{"formula": "Ge3Si3N8", "sg": "R3", "case": "under biaxial strain of -1.2% in the (0001) plane", "xc": "PBEsol", "computed band gap E_g [eV]": 3.1}
{"formula": "SnSi4C5", "sg": "P3m1", "case": "under biaxial strain of +1% in the (11-20) plane", "xc": "GFN1-xTB (tight binding)", "frequency of the lowest Γ-point optical mode (negative values denote imaginary frequencies) [cm⁻¹]": 89.42}
{"formula": "LiAgSe", "sg": "F-43m", "xc": "HSE06", "computed band gap E_g [eV]": 1.3}
{"formula": "CaMn2Pb2", "sg": "I4/mmm", "case": "FM", "xc": "PBE", "length of lattice vector a [angstrom]": 4.516, "lattice parameter c [angstrom]": 12.49, "density [g cm⁻³]": 7.358, "mean distance to the closest neighbouring atom [angstrom]": 2.915}
{"formula": "Ca3Pb", "sg": "Pm-3m", "case": "-2% biaxial strain in the (110) plane", "xc": "r2SCAN", "remark": "doubtful: the average over energy may be far from the value at the Fermi level itself, and can even change the other way", "D(E) averaged from about 0.2 eV below to about 0.2 eV above E_F [states/eV per atom]": 0.258, "⟨v_F⟩ [10⁵ m/s]": 1.755}
{"formula": "trigonal Se", "sg": "P3221", "case": "under biaxial strain of +1.6% in the (10-10) plane", "xc": "r2SCAN+D4", "volume [Å³ per atom]": 27, "experiment": "unstrained Se (P3121): volume 26.10 Å³/atom (diffraction)"}
{"formula": "CuInSe2", "sg": "P-4m2", "case": "+2% biaxial strain in the (001) plane", "xc": "PBEsol", "ΔE vs. the undeformed cell [meV/atom]": 3.473, "average of the two in-plane principal stresses (tension taken as positive) [GPa]": 1.188}
{"formula": "GeSi9", "sg": "R3m", "xc": "r2SCAN+rVV10", "remark": "doubtful: it includes the strain energy of another functional's geometry", "E_form [eV/atom]": 0.0}
{"formula": "Au4CoIn2Sn", "sg": "Pmm2", "case": "lattice parameters set to Au4AgIn2Sn values", "xc": "PBEsol", "D(E) averaged from about 0.2 eV below to about 0.2 eV above E_F [states/eV per atom]": 0.896, "spin polarisation near the Fermi level [%]": -61.60, "maximum spin magnetic moment on a single atom [μ_B]": 1.838}
{"formula": "LiZrPt2", "sg": "Fm-3m", "case": "at 4 GPa", "xc": "PBE", "D(E) averaged from about 0.2 eV below to about 0.2 eV above E_F [states/eV per atom]": 0.467, "⟨v_F⟩ [10⁵ m/s]": 7.561}
{"formula": "Ag2In2Si", "sg": "Cm", "xc": "PET-OMAD-S (machine-learned potential)", "volume [Å³ per atom]": 20}
{"formula": "Pb4Sn3Te7", "sg": "C2/m", "case": "uniaxial strain ε = +2% along [100]", "xc": "PBE", "length of lattice vector a [angstrom]": 20.43, "lattice constant b [angstrom]": 4.590, "lattice parameter c [angstrom]": 11.21, "density [g cm⁻³]": 7.072, "mean distance to the closest neighbouring atom [angstrom]": 3.242, "shortest center-to-vertex distance in the Te coordination polyhedron [angstrom]": 3.217}
{"formula": "wurtzite GaN", "sg": "P63mc", "case": "+0.5% uniaxial strain along [11-20]", "xc": "PBEsol", "⟨ε_⊥⟩ [%]": -0.123}
{"formula": "Sr2HfZrO6", "sg": "I4/m", "case": "+1.6% biaxial strain in the (001) plane", "xc": "LDA", "ΔE vs. the undeformed cell [meV/atom]": 6.704, "average of the two in-plane principal stresses (tension taken as positive) [GPa]": 4.930}
{"formula": "Cs2PbZnBr6", "sg": "I4/m", "xc": "HSE06@PBE", "computed minimum direct energy gap [eV]": 3.401}
{"formula": "GeSi4C4Sn", "sg": "R3m", "case": "+1.6% biaxial strain in the (0001) plane", "xc": "revPBE+D3(BJ)", "D(E) averaged from about 0.2 eV below to about 0.2 eV above E_F [states/eV per atom]": 0.108, "average of the two in-plane principal stresses (tension taken as positive) [GPa]": 4.860}
{"formula": "hcp Al", "sg": "P63/mmc", "case": "hcp (A3) input geometry", "xc": "r2SCAN", "C13 [GPa]": 61.23, "C33 [GPa]": 141.4, "C44 [GPa]": 20.37, "relative energy vs. the P63/mmc polymorph [meV/atom]": 20.86, "ν (Hill average)": 0.348, "polycrystalline longitudinal elastic wave velocity v_l [km/s]": 6.788, "experiment": "Al (Fm-3m): Poisson's ratio 0.33 (cast), longitudinal speed of sound 6300 m/s (293 K)"}
{"formula": "LiAgSnSb2", "sg": "P-4m2", "xc": "PBEsol", "remark": "doubtful: it includes the strain energy of another functional's geometry", "E_form [eV/atom]": -0.1}
{"formula": "ScNbO4", "sg": "P-4m2", "case": "at 8 GPa", "xc": "PBE", "computed minimum direct energy gap [eV]": 2.222, "experiment": "ScNbO4 (monoclinic wolframite-type, P2/c) at ambient pressure: band gap 4.8 eV (powder, UV-vis diffuse reflectance)"}
{"formula": "Cd5S4Te", "sg": "R3m", "case": "+1.5% uniaxial strain along [0001], other dimensions held", "xc": "PBEsol", "mean distance to the closest neighbouring atom [angstrom]": 2.563, "shortest center-to-vertex distance in the Te coordination polyhedron [angstrom]": 2.749, "longest Te–neighbour distance in the first coordination sphere [angstrom]": 2.828}
{"formula": "AuTe2I", "sg": "Pmma", "xc": "SCAN", "remark": "doubtful", "D(E) averaged from about 0.2 eV below to about 0.2 eV above E_F [states/eV per atom]": 0.090}
{"formula": "SrPtAs", "sg": "P63/mmc", "case": "uniaxial strain ε = -3.6% along [1-100]", "xc": "PBE", "D(E) averaged from about 0.2 eV below to about 0.2 eV above E_F [states/eV per atom]": 0.602, "ΔE vs. the undeformed cell [meV/atom]": 10.26, "σ (uniaxial, tension positive) [GPa]": -3.717}
{"formula": "Cu4AuAgSn4", "sg": "Pm", "xc": "SevenNet-l3i5 (machine-learned potential)", "volume [Å³ per atom]": 19}
{"formula": "InB7N8", "sg": "Imm2", "xc": "PBE+D3(BJ)", "density [g cm⁻³]": 3.058, "mean distance to the closest neighbouring atom [angstrom]": 1.503, "length of lattice vector a [angstrom]": 2.620, "lattice constant b [angstrom]": 26.51, "lattice parameter c [angstrom]": 4.730, "mean bond length between the In site and its 3 nearest neighbours [angstrom]": 1.786}